With DFT-PBEsol, we obtain for Co3 Ge1 Mo1 Si3 (space group R3) (under 6 GPa pressure) a volume change of -2.759 %.
Calculations on lanthanum ruthenium aluminum oxide (La₂RuAlO₆) (space group Fm3̄m) with DFT (LDA) yield an atomic volume of 11.1 Å³/atom.
Calculations on α-tin monoxide with PBE+D3(BJ) (remark: without LO-TO splitting) yield a maximum zone-center phonon frequency (no LO-TO splitting) of 450 cm^-1.
Calculations on the Mg-Pb compound MgPb₃ (space group Pm3̄m) with optB88-vdW yield an atomic volume of 29.3 Å³/atom.
Calculations on barium strontium niobium oxide (BaSrNb₂O₆) (space group P4/mmm) with SevenNet-l3i5 (machine-learned potential) yield a C44 of 53.10 GPa, a polycrystalline Poisson's ratio ν (Hill average) of 0.311, a longitudinal sound velocity vl (polycrystalline) of 6.644 km/s, a transverse elastic wave velocity in the polycrystal of 3.479 km/s and an elastic-constant Debye temperature TD of 480.5 K.
With PET-OMAD-S (machine-learned potential), we obtain for As1 Nb4 P5 Ta2 (space group Imm2) (-0.75% biaxial strain parallel to (001)) an atomic volume of 15.7 Å³/atom.
Calculations on D03 Fe3Ga (space group Fm-3m) with DFT-PBEsol yield a magnetic moment of 1.48 Bohr magnetons per atom.
With DFT-PBE, we obtain for zirconium vanadium phosphide (ZrVP) (space group Pnma) a magnetic moment of 0.00 Bohr magnetons per atom.
Calculations on Ta5Nb (space group P2/m) (+1% biaxial strain in the (001) plane) with DFT-PBE yield a near-Fermi-level density of states (DOS, window half-width ≈ 0.2 eV) of 1.337 states/eV per atom.
Calculations on molybdenum tungsten sulfide (MoWS₄) (space group Cm) with GFN1-xTB (tight binding) yield an atomic volume of 17.2 Å³/atom.
Calculations on hafnium vanadium platinum selenide (HfVPtSe₆) (space group P3m1) (-1% biaxial strain parallel to (112̄0)) with PBE+D3(BJ) yield an atomic volume of 21.1 Å³/atom.
Experimentally, unstrained MnTe (P63/mmc) has a volume of 24.89 Å³/atom (diffraction). Calculations on manganese telluride (MnTe) (space group Cmcm) ([010] axis strained uniaxially by -2.4%) with MACE-MPA-0 (machine-learned potential) (remark: doubtful: it relaxed to a cell whose proportions differ from the given one's by over 8%) yield an atomic volume of 23.8 Å³/atom.